hexagonal-diamond Ge (P63/mmc) | GFN1-xTB (tight binding) | bulk modulus B_0: 70 GPa [measured: Ge (diamond structure, Fd-3m): bulk modulus 74.9 GPa (295 K)]
SnCoNa2O4 (#12), under biaxial strain of +2% in the (001) plane, other dimensions fixed | r²SCAN (remark: doubtful: the result may have an error that comes from the set-up or the analysis) | electron effective mass m*: 0.40 m₀
Pt3SSe5 (R3), -3% biaxial strain in the (0001) plane | PBE+D3(BJ) | energy relative to the unstrained structure: 21.72 meV/atom | mean in-plane normal stress in the tension-positive convention: -5.909 GPa
CuSnO2 (#99) | LDA (VWN) | density of states N(E) averaged over approximately E_F ± 0.2 eV: 0.409 states/eV per atom | Fermi-surface average of v_F: 3.376 10⁵ m/s
LaYAl2O6 (R32) | PBE | formation energy: -3.26 eV per atom
Mg2CdZnO4 (Imm2) | PBE+D3 | directional harmonic mean hole mass ⟨1/m_h*⟩⁻¹: 0.738 m₀
MoN (#186), under 8 GPa pressure | CHGNet 0.3.0 (machine-learned potential) | lowest zone-centre optic mode frequency (negative when imaginary): 39.97 cm^-1
Sr2ZrRuO6 (I4/m), -2.4% biaxial strain in the (100) plane | PBE | density of states N(E) averaged over approximately E_F ± 0.2 eV: 0.262 states/eV per atom | electron spin polarization in an energy window around E_F: -98.01 % | maximum local spin moment: 1.060 μB | energy relative to the unstrained structure: 15.24 meV/atom | mean in-plane normal stress in the tension-positive convention: -7.869 GPa
NaLiBi2O6 (R3) | MACE-MPA-0 (machine-learned potential) | elastic constant C44: 56.43 GPa | VRH Poisson's ratio: 0.261 | isotropic aggregate V_P: 4.708 km/s | transverse acoustic velocity v_T in polycrystalline form: 2.676 km/s | Debye characteristic temperature from elastic data: 376.2 K
WTiLi2O6 (#146) | HSE06 | computed band gap: 4.21 eV
Hg5CdSe6 (#5) | HSE06@PBE | computed band gap: 1.36 eV
Ti3SrBa2O9 (#156) | PBE | electron effective mass m*: 1.32 m₀
GeSnO4 (Cmmm), +3% uniaxial strain along [010], other dimensions held | HSE06@PBE | computed minimum direct energy gap: 2.517 eV
rock-salt SnSb (#225) | PBEsol | computed band gap: 0.00 eV [measured: SnSb (alloy, R-3m): band gap 0 eV (metallic, no gap)]
Pd3Bi2AlI2 (I-4m2), on the lattice of Pd3In2AlI2 | PBE | density of states N(E) averaged over approximately E_F ± 0.2 eV: 0.355 states/eV per atom
GaIn4P5 (#160) | WC | directional harmonic mean hole mass ⟨1/m_h*⟩⁻¹: 0.144 m₀
SiC (C2/c) | r²SCAN | ⟨d⟩ from the C site to its 4 NNs: 1.787 Å
InNbO4 (P21/c) | PET-OMat-S (machine-learned potential) | V/N: 11.8 Å³ per atom [measured: InNbO4 (P2/c): volume 11.96 Å³/atom (diffraction)]
Al3PAs2 (#44) | HSE06 | computed minimum direct energy gap: 2.294 eV
SiO2 (I4/mmm) | SevenNet-0 (machine-learned potential) | V/N: 17.8 Å³ per atom [measured: SiO2 (P3121): volume 12.58 Å³/atom (diffraction)]
CrRh2BiO6 (#146) | PBE+U | V/N: 12.0 Å³ per atom
ZrHfO4 (#115), ε_biax = +0.75% in the (001) plane | PET-OMat-S (machine-learned potential) | lowest zone-centre optic mode frequency (negative when imaginary): 58.67 cm^-1
AlGaAs2 (Pmn21) | LDA | computed band gap: 1.05 eV
Ni2Nb2GeSi3 (#6) | PBE | V/N: 14.5 Å³ per atom
hcp Li (P63/mmc) | PBEsol | ab-plane ρ × λ: 9.383 10⁻¹⁶ Ω m² | ρ_0 × λ (∥ c): 9.915 10⁻¹⁶ Ω m² | total energy with respect to the body-centered cubic phase: -1.88 meV/atom
ZrSeN2S (#119) | LDA | V/N: 15.4 Å³ per atom
GaInAs2 (#8), Cm ordering, 39% unlike pairs | PBEsol+D3(BJ) (remark: doubtful: it includes the strain energy of another functional's geometry) | formation energy: -0.18 eV per atom
TiAl2SrO6 (#155) | rigid-ion Morse (force field) (remark: without LO-TO splitting) | highest-frequency Γ mode without LO–TO splitting: 868 cm^-1
BeCl2 (#164), under uniaxial strain of +1.6% in the [1-100] direction | HSE06@PBE | computed minimum direct energy gap: 7.663 eV
NbLuO4 (#115) | PBEsol (remark: doubtful) | electron effective mass m*: 0.58 m₀
Al2Zr4SbP (#6), ε_biax = +3% in the (001) plane | PBE | density of states N(E) averaged over approximately E_F ± 0.2 eV: 0.322 states/eV per atom | energy relative to the unstrained structure: 18.37 meV/atom | mean in-plane normal stress in the tension-positive convention: 4.889 GPa
CdSe (Fm-3m) | PBEsol | Fermi-surface average of v_F: 4.428 10⁵ m/s